Computed values

| crystal | space group | system | experiment | theory | remark | result |
|---|---|---|---|---|---|---|
| monoclinic Li2Tl2SiS6 | Cc | - | - | r2SCAN+SOC | - | hole mass (harmonic mean over directions) 1.130 m_e |
| monoclinic Pd3Co4Ru | Cm | - | - | HSEsol | - | net magnetic moment 1.4 μB per atom |
| monoclinic C4H3N3 | Pc | at a pressure of 6 GPa | C4H3N3 (Pc): a = 5.723, b = 3.696, c = 10.244 Å (158 K, on the paper's own axes) | r2SCAN+D3(BJ) | - | lattice constant a 5.140 Å; lattice constant b 3.258 Å; lattice constant c 9.929 Å; density 1.867 g/cm³; mean distance to the nearest neighbour 1.136 Å; shortest distance from C to its first shell of neighbours 1.073 Å |
| hexagonal YCr3Ni2 | P6/mmm | - | - | PET-OMat-S (machine-learned potential) | - | lowest optical phonon at the zone centre (negative if imaginary) 81.20 cm⁻¹ |
| SrMnIn3 | Pm-3m | +1% uniaxial strain along [001] | - | MACE-MPA-0+D3(BJ) (machine-learned potential) | - | volume 26 Å³ per atom |
| LiZrPdIn | P-43m | - | - | MACE-MPA-0 (machine-learned potential) | - | bulk modulus 80 GPa |
| hexagonal MgZnSn | P6_3/mmc | - | - | GGA-PBEsol | without LO-TO splitting | highest zone-center phonon frequency 265 cm⁻¹ |
| SnGe4S3Te2 | R3m | - | - | r²SCAN | - | lattice constant a 3.993 Å; lattice constant c 53.73 Å; density 5.108 g/cm³; mean distance to the nearest neighbour 2.675 Å; shortest distance from S to its first shell of neighbours 2.568 Å; longest distance from S to its first shell of neighbours 3.129 Å |
| tetragonal ScPt2Zn2 | P4/mmm | - | - | GGA-PBEsol | - | volume 16 Å³ per atom |
| tetragonal PtPd2Cu | P4/mmm | - | - | EAM (force field) | - | shear modulus (Hill average) 62.29 GPa; Young's modulus (Hill average) 170.4 GPa; elastic constant C11 264.8 GPa; elastic constant C12 191.9 GPa; elastic constant C13 189.8 GPa; elastic constant C33 260.6 GPa |
| WZ AlAs | - | uniaxial [0001] strain of +2% | - | PET-MAD-S 1.6 (machine-learned potential) | - | energy relative to the unstrained cell 3.716 meV/atom; uniaxial stress, positive in tension 2.635 GPa |
| tetragonal WFeIr2 | P4/mmm | using the NbFeIr2 cell parameters | - | r²SCAN | doubtful | elastic constant C44 168.9 GPa; Poisson's ratio (Hill average) 0.263; longitudinal speed of sound in a polycrystal 5.080 km/s; transverse speed of sound in a polycrystal 2.881 km/s; elastic Debye temperature 391.0 K |
| orthorhombic Ta7Mo | Pmmm | - | - | MACE-MPA-0 (machine-learned potential) | - | bulk modulus 217 GPa |
| monoclinic ordered Ga0.25Al0.75As0.5P0.5 | Pm | uniaxially strained by -4.5% along [010], zero transverse strain | - | r²SCAN | - | calculated band gap 1.3 eV |
| hexagonal MoS2 | P-6m2 | at a pressure of 2 GPa | MoS2 (2H, P63/mmc) at ambient pressure: hole mass = 0.8 m_e (in the basal plane, 20 K, ARPES) | GFN1-xTB (tight binding) | doubtful: it relaxed to a cell whose proportions differ from the given one's by over 8% | hole mass (harmonic mean over directions) 1.173 m_e |
| tetragonal Fe5Pt4Ni | P4/mmm | uniaxial [001] strain of +1.5% | - | PET-OMat-S (machine-learned potential) | - | energy relative to the unstrained cell 2.011 meV/atom; uniaxial stress, positive in tension 3.315 GPa |
| Ta3TiC2Ge2 | P3m1 | - | - | r²SCAN | - | formation energy -0.7 eV per atom |
| orthorhombic Zr2Cu3AgGe4 | C222 | - | - | HLE17 | - | density of states within about 0.2 eV of the Fermi level 0.401 states/eV per atom |
| tetragonal Bi4Ge3O12 | I4/mmm | - | Bi4Ge3O12 (I-43d): volume = 15.34 Å³/atom (diffraction) | rev-vdW-DF2 | - | volume 12 Å³ per atom |
| ZnAu2Ga | P63/mmc | at 10 GPa | - | GGA-PBEsol | - | calculated band gap 0.0 eV |
| trigonal Pb5ZnSeTe5 | P3m1 | - | - | GFN1-xTB (tight binding) | without LO-TO splitting | highest zone-center phonon frequency 172 cm⁻¹ |
| MoCl3 | Pm-3m | - | MoCl3 (C2/c): volume = 22.32 Å³/atom (diffraction) | AM05 | - | volume 26 Å³ per atom |
| trigonal RbGeBiI6 | P312 | - | - | GGA-PBEsol | doubtful | hole mass (harmonic mean over directions) 6.547 m_e |
| tetragonal Li2MoTe4 | I-42m | - | - | HSE | - | calculated band gap 0.6 eV |
| tetragonal RhGa2 | P4/mmm | - | - | MACE-MPA-0 (machine-learned potential) | - | volume 17 Å³ per atom |
| trigonal Hf4SnSe6Te4 | P3m1 | - | - | OFR2 | - | density of states within about 0.4 eV of the Fermi level 0.185 states/eV per atom |
| trigonal BaOsFeO6 | P-31m | - | - | GGA-PBEsol | doubtful | density of states within about 0.4 eV of the Fermi level 0.459 states/eV per atom |
| monoclinic PbGe6S2Se5 | C2/m | - | - | GGA-PBEsol | - | volume 22 Å³ per atom |
| monoclinic SiSeS | Pm | - | SiSeS (phase not stated): density = 2.63 g/cm³ (orthorhombic, shock-synthesised) | HSE06+D3 | - | density 2.732 g/cm³; mean distance to the nearest neighbour 2.177 Å; lattice constant a 5.712 Å; lattice constant b 5.688 Å; lattice constant c 10.41 Å; β of the conventional cell 90.14 ° |
| SnNi3 | I4/mmm | - | SnNi3 (P63/mmc): band gap = 0 eV (metallic, no gap) | optB88-vdW | - | calculated band gap 0.0 eV |
| Pt2AgS4 | P2/m | - | - | r²SCAN | - | lattice constant a 6.292 Å; lattice constant b 7.146 Å; lattice constant c 6.823 Å; density 7.632 g/cm³; mean distance to the nearest neighbour 2.386 Å; β of the conventional cell 117.3 ° |
| rhombohedral Pb3MgSe4 | R-3m | uniaxial [1-100] strain of -1.5% | - | GGA-PBEsol | - | volume 26 Å³ per atom |